DFT results

Experimentally, LaBiOS2 (tetragonal layered, CeOBiS2 type, P4/nmm) has a band gap of 1.0 eV (powder, diffuse reflectance). HSE06 predicts that monoclinic LaBiOS2 [C2/m, monoclinic] has a calculated Eg^dir of 1.29 eV.

HSE06 gives tetragonal CaCuF4 [I4/mcm, tetragonal] a calculated Eg^dir of 5.69 eV.

HSE06 predicts that tetragonal ThZnSbN [P4/nmm, tetragonal] has a calculated Eg^dir of 0.42 eV and a calculated electronic band gap Eg with SOC included of 0.13 eV.

HSE06 predicts that GaSnF7 [P21] has a calculated Eg^dir of 5.53 eV.

HSEsol gives NiV2O6 [Pbcn] a calculated Eg^dir of 3.95 eV, a D_calc of 3.77 g/cc and a ΔE vs. competing phases of 9 meV per atom.

HSE06 predicts that rhombohedral aluminum chromate [R-3, rhombohedral] has a calculated Eg^dir of 3.73 eV.

HSE06 gives triclinic Ni6V2O9 [P-1, triclinic] a calculated Eg^dir of 3.01 eV, a D_calc of 6.09 g/cc and a ΔE vs. competing phases of 40 meV per atom.

optB88-vdW gives rhombohedral InRhS3 [R3m, rhombohedral] a calculated Eg^dir of 0.99 eV and a calculated electronic band gap Eg with SOC included of 0.77 eV.

HSE06 gives ScGa3O6 [P-1] a calculated Eg^dir of 4.51 eV, a calculated electronic band gap Eg with SOC included of 4.51 eV, a D_calc of 5.21 g/cc and a ΔE vs. competing phases of 20 meV per atom.

HSE06 predicts that V3(BO3)2 [R-3] has a calculated Eg^dir of 3.96 eV, a D_calc of 4.26 g/cc and a ΔE vs. competing phases of 11 meV per atom.

r2SCAN+U gives triclinic Cs6InGaNb8W8O48 [P1, triclinic] (without spin polarization) a calculated Eg^dir of 2.98 eV.

Measurements on HfSiO4 (I41/a) find a density of 7.76 g/cm³ (scheelite type). Measurements on HfSiO4 (amorphous) find a band gap of 6.0 eV. r2SCAN0 gives scheelite-type hafnium silicate a calculated Eg^dir of 8.09 eV, a calculated electronic band gap Eg with SOC included of 7.92 eV, a D_calc of 7.83 g/cc and a ΔE vs. competing phases of 69 meV per atom.

HSE06 gives monoclinic MgBeAl2Si2N6 [Pc, monoclinic] a calculated Eg^dir of 6.28 eV.

r2SCAN+rVV10 predicts that cubic Ag3TaTe4 [P-43m, cubic] has a calculated Eg^dir of 1.81 eV.

As measured, GeAs (C2/m) has a band gap of 0.8 eV (monoclinic layered, single crystal, 77 K, scanning tunnelling spectroscopy). HSE06 gives monoclinic germanium arsenide [C2/m, monoclinic] a calculated Eg^dir of 1.26 eV and a calculated electronic band gap Eg with SOC included of 1.25 eV.

HSE06 predicts that tetragonal Li2Ba3B12Se3 [P-4m2, tetragonal] has a calculated Eg^dir of 0.81 eV.

r2SCAN+U predicts that Ba4Cu3O6F2 [I4/mmm] has a calculated Eg^dir of 1.52 eV.

HSE06 gives orthorhombic BaSrMg2Ta2N6 [Amm2, orthorhombic] a calculated Eg^dir of 2.89 eV.

HSE06 predicts that orthorhombic NaCd2AlO4 [Pmn21, orthorhombic] has a calculated Eg^dir of 3.17 eV and a calculated electronic band gap Eg with SOC included of 2.96 eV.

HSE06 predicts that rhombohedral Hg2In8SnSe3S13 [R3m, rhombohedral] has a calculated Eg^dir of 1.09 eV.

HSE06+D3 gives tetragonal Si3C [I-42d, tetragonal] a calculated Eg^dir of 1.27 eV, a D_calc of 2.84 g/cc and a ΔE vs. competing phases of 244 meV per atom.

HSE06 gives triclinic LaAc3O3(O2)3 [P-1, triclinic] (without spin polarization) a calculated Eg^dir of 5.09 eV and a D_calc of 7.81 g/cc.

In experiments on BeSe (zincblende, F-43m), the smallest direct gap is 5.5 eV (direct gap at zone centre). HSE06 gives hexagonal beryllium selenide [P63mc, hexagonal] a calculated Eg^dir of 5.10 eV.

HSE06 predicts that orthorhombic CaRh2O4 [Pnma, orthorhombic] has a calculated Eg^dir of 2.80 eV and a D_calc of 6.87 g/cc.

HSE06 gives monoclinic Ca4Ta2O9 [P21/c, monoclinic] a calculated Eg^dir of 5.62 eV.

HSE06 predicts that tetragonal InAl2N3 [P42/mnm, tetragonal] has a calculated Eg^dir of 3.45 eV and a calculated electronic band gap Eg with SOC included of 3.38 eV.

HSE06 predicts that monoclinic PbTiO4 [P2/c, monoclinic] has a calculated Eg^dir of 3.34 eV and a calculated electronic band gap Eg with SOC included of 3.06 eV.

HSE06 predicts that cubic Pr3Al3V2O12 [Ia-3d, cubic] (remark: 4f levels left out) has a calculated Eg^dir of 3.20 eV.

HSE06 predicts that rhombohedral Y2MgTe4 [R-3m, rhombohedral] has a calculated Eg^dir of 2.56 eV and a calculated electronic band gap Eg with SOC included of 1.57 eV.

HSE06 gives LaBiO3 [Pnma] a calculated Eg^dir of 2.31 eV, a calculated electronic band gap Eg with SOC included of 1.24 eV, a D_calc of 8.00 g/cc and a ΔE vs. competing phases of 165 meV per atom.

HSE06 predicts that orthorhombic Li2SiTeSe2 [Cmc21, orthorhombic] has a calculated Eg^dir of 2.97 eV and a calculated electronic band gap Eg with SOC included of 2.68 eV.

HSE06 predicts that BeWO4 [P6422] has a calculated Eg^dir of 6.44 eV, a calculated electronic band gap Eg with SOC included of 6.37 eV, a D_calc of 4.43 g/cc and a ΔE vs. competing phases of 17 meV per atom.